Calculations on In2Al2PSb3 [R3m] ((0001)-plane biaxial strain: -1%) with PET-OMat-S (machine-learned potential) yield a frequency of the lowest Γ-point optical mode (negative values denote imaginary frequencies) of 27.26 cm-1. Calculations on In5GaAs3Bi3 [P3m1] with GGA-PBEsol yield a calculated bandgap energy of 0.00 eV. With GGA-PBEsol, we obtain for Mg2Hf2Zr [I4/mmm] a bulk modulus B of 71 GPa. Calculations on antimony nitride [C2/m] with HSE06+D3(BJ) yield a calculated bandgap energy of 1.76 eV. Calculations on La4Y4Bi3Sb [I4mm] with GGA-PBEsol yield an average volume per atom of 31.1 Å^3/atom. With vdW-DF3-opt1, we obtain for LaInF6 [Fm-3m] ((001)-plane biaxial strain: +2%) a frequency of the lowest Γ-point optical mode (negative values denote imaginary frequencies) of 40.12 cm-1. With PET-MAD-S 1.6 (machine-learned potential), we obtain for AlTlBi2 [I-42d] (remark: without LO-TO splitting) a highest optical phonon frequency at Γ of 282 cm-1. With MVS, we obtain for Pb2CrO4 [I4/mmm] (lattice parameters set to Ba2CrO4 values) a N(E) within ~0.2 eV of E_F of 0.365 states/eV per atom, a spin polarisation near the Fermi level of 99.35 % and a maximum site-projected spin moment of 2.271 μ_B. With r²SCAN, we obtain for Zr4RuCu [P4/mmm] a ρ_0λ along c of 32.74 10⁻¹⁶ Ω m². With SevenNet-l3i5+D3(BJ) (machine-learned potential), we obtain for LuFClI [R3m] a frequency of the lowest Γ-point optical mode (negative values denote imaginary frequencies) of 66.49 cm-1. Calculations on BaAu2PbTe4 [I222] (lattice parameters set to BaAu2GeTe4 values) with HSE yield a calculated bandgap energy of 0.00 eV. With r²SCAN+SOC, we obtain for Lu4N3 [I4/mmm] a N(E) within ~0.2 eV of E_F of 0.278 states/eV per atom. Calculations on In2Ga2Se3Te [Cm] with r²SCAN+D3(BJ) yield an average volume per atom of 28.5 Å^3/atom. With PET-OMat-S+D3(BJ) (machine-learned potential), we obtain for ordered Sn0.75Ge0.25O2 [P-4m2] ((110)-plane biaxial strain: +1%) an average volume per atom of 13.3 Å^3/atom. Calculations on ScSH [P-6m2] with HSE yield a calculated minimum direct band gap of 1.715 eV. Calculations on ordered CaTe0.2Se0.8 [Immm] with PBEsol+D3(BJ) yield a calculated bandgap energy of 1.71 eV. With r²SCAN, we obtain for Sn2Si3C4Ge [R3m] (3 GPa) a volume change of -2.003 %. Calculations on Ru2Cu2Zn3Cd [Fmmm] ((001)-plane biaxial strain: +1%) with r²SCAN yield a cell length a of 6.846 Å, a unit-cell parameter b of 7.982 Å, a cell parameter along the c axis of 8.120 Å, a theoretical density of 9.548 g/cc, an average nearest-neighbor distance of 2.629 Å and a smallest first-neighbour distance of zinc of 2.629 Å. Calculations on BiSbAlS4Br [Cm] (-1.6% biaxial strain in the (001) plane) with rVV10 yield a frequency of the lowest Γ-point optical mode (negative values denote imaginary frequencies) of 52.07 cm-1. Calculations on In2GaAl2N5 [Imm2] with GGA-PBEsol (remark: doubtful) yield an ε_s of 11.0. Calculations on CuAu-ordered Ga0.5Al0.5N (strained +2.25% in shear between [100] and [001]) with HSEsol yield a calculated minimum direct band gap of 4.090 eV. Calculations on Ag2Sb [Fm-3m] with AM05 yield a frequency of the lowest Γ-point optical mode (negative values denote imaginary frequencies) of 94.84 cm-1. Calculations on PtAlO4 [Cmmm] with r²SCAN yield a N(E) within ~0.2 eV of E_F of 0.420 states/eV per atom, a ħω_p (directional average) of 2.913 eV and a directionally averaged resistivity–mean free path product of 16.66 10⁻¹⁶ Ω m². Calculations on A15 trivanadium silicide [Pm-3n] (under uniaxial strain of -1% in the [110] direction) with HSE yield an average volume per atom of 12.7 Å^3/atom. Experimentally, unstrained V3Si (Pm-3n) has a volume of 13.15 Å³/atom (diffraction). With r²SCAN, we obtain for orthorhombic vanadia [Pmmn] ((001) in-plane biaxial strain of +1%, no out-of-plane cell relaxation) an ε_s of 18.2. Experimentally, unstrained V2O5 (Pmmn) has a static permittivity of 14. Calculations on Mg6GeO8 [Fm-3m] with BLYP+D3 yield an effective mass of electrons of 0.37 m_e. With PBEsol+DMFT, we obtain for ZnNiP [I4/mmm] (lattice parameters set to MgNiP values) a largest local d moment surviving at long times in the paramagnet of 0.066 μ_B, a largest instantaneous d-electron local moment of 0.960 μ_B and a quasiparticle mass renormalization of 1.220. With r²SCAN+D3(BJ), we obtain for tantalum dioxide [P-3m1] a frequency of the lowest Γ-point optical mode (negative values denote imaginary frequencies) of 320.7 cm-1. With MACE-MPA-0 (machine-learned potential), we obtain for InCoF6 [R-3] a frequency of the lowest Γ-point optical mode (negative values denote imaginary frequencies) of 82.01 cm-1. Calculations on ZrTe2S6 [C2/m] with PET-OMat-S+D3(BJ) (machine-learned potential) yield an E_f of -0.58 eV/atom. Calculations on YZrPd2 [Amm2] with GGA-PBEsol yield an average volume per atom of 19.9 Å^3/atom. With GGA-PBEsol, we obtain for Ti2RuRh [Fm-3m] an average volume per atom of 14.2 Å^3/atom.